Calculated properties

[LDA] ordered Hf0.5Ti0.5N(001) surface (Pmmn, #59), 15.8 Å film: DOS near EF (about ±0.2 eV) = 0.383 states/eV per atom
[PBE+D3(BJ)] ZrHf2Se4Te2 (C2/m, #12), isolated sheet, 1 layer: formation energy from the elements = -1.04 eV atom⁻¹
[PBEsol] Pb2Pd (I4/mcm, #140): length of lattice vector a = 6.884 angstrom, c-axis length = 5.805 angstrom, crystal density = 12.57 g/cm^3, nearest-neighbor distance averaged over all atoms = 2.940 angstrom, min. internuclear distance = 2.903 angstrom [expt.: a = 6.865, c = 5.844 Å (diffraction)]
[LDA] antifluorite SnMg2(110) surface (Fm-3m, #225), 11.9 Å film: E_vac − EF = 4.10 eV